DFT results

At the MACE-MPA-0 (machine-learned potential) level, Al<sub>2</sub>GaN<sub>3</sub> (Cm, No. 8) (Cm-ordered, unlike-pair fraction 44%) shows a cell volume per atom of 11 Å³ per atom.
In experiments on Zn (P63/mmc), the volume is 15.21 Å³/atom (diffraction). According to DFT-PBE, zinc (Zn) (R-3m, No. 166) has a cell volume per atom of 16 Å³ per atom.